At the r²SCAN level, orthorhombic intermetallic NbLi [Pmma] shows a V/N of 17.6 Å³/atom. According to optB88-vdW, tetragonal zinc lead oxide (ZnPbO2) [P4mm] (uniaxial strain ∥ [100]: +2%) has a V/N of 16.2 Å³/atom. At the PET-OMAD-S (machine-learned potential) level, tetragonal yttrium palladium indium germanide (Y2PdInGe4) [P4/mmm] shows a V/N of 19.3 Å³/atom. According to GFN1-xTB (tight binding), monoclinic ordered WS1.5Se0.5 [Cm] (uniaxial strain ∥ [010]: -1%) has a V/N of 17.2 Å³/atom. At the GGA-PBEsol level, Co3NiSiPb [P3m1] (-0.5% uniaxial strain along [0001]) shows a V/N of 12.8 Å³/atom. At the non-SCC DFTB (tight binding) level, orthorhombic tridymite (SiO2) [C2221] shows a V/N of 13.9 Å³/atom. Experimentally, SiO2 (C2221) has a volume of 15.08 Å³/atom (diffraction). At the DFT-LDA level, wurtzite ZnS shows a V/N of 18.6 Å³/atom. Measurements on ZnS (P63mc) find a volume of 19.81 Å³/atom (diffraction). At the GGA-PBE level, LuPb2AsSe6 [P4/mmm] shows a V/N of 29.6 Å³/atom. According to SevenNet-0 (machine-learned potential), monoclinic intermetallic CoAu2Cu [C2/m] (biaxially strained by -1% in the (100) plane) has a V/N of 15.1 Å³/atom. According to PET-OMAD-S (machine-learned potential), tetragonal mercury titanium selenide (Hg2TiSe4) [I-4] has a V/N of 26.6 Å³/atom. According to PBE+U, cubic calcium iron ruthenium oxide (CaFe3Ru4O12) [Im-3] has a V/N of 10.9 Å³/atom. At the DFT-LDA level, monoclinic palladium nickel silicide (PdNiSi2) [P21] (uniaxial strain ∥ [001]: -1.5%) shows a V/N of 12.3 Å³/atom. According to SevenNet-l3i5 (machine-learned potential), tetragonal intermetallic MnCoNi6 [P4/mmm] (uniaxial strain ∥ [001]: -1.5%) has a V/N of 11.0 Å³/atom. At the MACE-MPA-0 (machine-learned potential) level, monoclinic ordered Sn0.5Ge0.25Si0.25O2 [Pm] (biaxially strained by +0.5% in the (001) plane) shows a V/N of 10.7 Å³/atom. At the GGA-PBEsol level, tetragonal ordered ZnSe0.5Te0.5 [P-4m2] (biaxially strained by +1% in the (100) plane) shows a V/N of 25.4 Å³/atom. According to GGA-PBEsol, orthorhombic intermetallic FeCoPtNi [Pmmm] (uniaxial strain ∥ [010]: -1.5%) has a V/N of 11.9 Å³/atom. At the AM05 level, orthorhombic intermetallic Ag3Cu3Sn2 [Pmm2] shows a V/N of 16.4 Å³/atom. At the rigid-ion Morse (force field) level, SnSiO4 [Pmn21] (-0.5% biaxial strain in the (001) plane) shows a V/N of 10.1 Å³/atom. At the PET-OMat-S (machine-learned potential) level, LaEuAl8 [Cmmm] shows a V/N of 21.3 Å³/atom. According to GGA-PBEsol, monoclinic titanium nickel silicide (Ti7NiSi8) [Pm] (biaxially strained by -2.25% in the (001) plane) has a V/N of 13.9 Å³/atom. At the GGA-PBE level, monoclinic palladium nickel silicide (PdNi3Si4) [Pm] (biaxially strained by +2.25% in the (100) plane) shows a V/N of 13.3 Å³/atom. At the GGA-PBEsol level, rhombohedral Ca2SrP2O8 [R-3m] shows a V/N of 11.7 Å³/atom. At the MACE-MPA-0 (machine-learned potential) level, rhombohedral ordered GeSe0.25S0.75 [R3m] shows a V/N of 21.8 Å³/atom. According to GGA-PBEsol, orthorhombic H2Zn2SiO5 [Imm2] has a V/N of 11.5 Å³/atom. When it is measured, the volume is 11.48 Å³/atom (diffraction). According to GGA-PBE, HfO2 [P42/nmc] (+1.6% biaxial strain in the (001) plane) has a V/N of 11.6 Å³/atom. In the lab, unstrained HfO2 (P21/c) shows a volume of 11.53 Å³/atom (diffraction). According to GGA-PBEsol, rock salt AgF has a V/N of 14.6 Å³/atom. In the lab, it shows a volume of 14.89 Å³/atom (diffraction). At the RPBE+U level, half-Heusler LaPtBi [F-43m] shows a V/N of 28.9 Å³/atom. According to SevenNet-l3i5 (machine-learned potential), MgCo3O4 [Pm] has a V/N of 12.3 Å³/atom. According to GGA-PBE, rhombohedral intermetallic AgIn2 [R3m] (uniaxial strain ∥ [11-20]: -0.75%) has a V/N of 23.9 Å³/atom. As measured, unstrained AgIn2 (I4/mcm) has a volume of 22.17 Å³/atom (diffraction). According to SCAN, tetragonal ordered Ga0.5Sc0.5N [P-4m2] has a V/N of 12.9 Å³/atom. According to GGA-PBEsol, tetragonal LaB12Pb [P4/mmm] (biaxially strained by +1% in the (001) plane) has a V/N of 10.5 Å³/atom. According to GGA-PBEsol, rhombohedral Ga2NAs [R3m] has a V/N of 16.6 Å³/atom.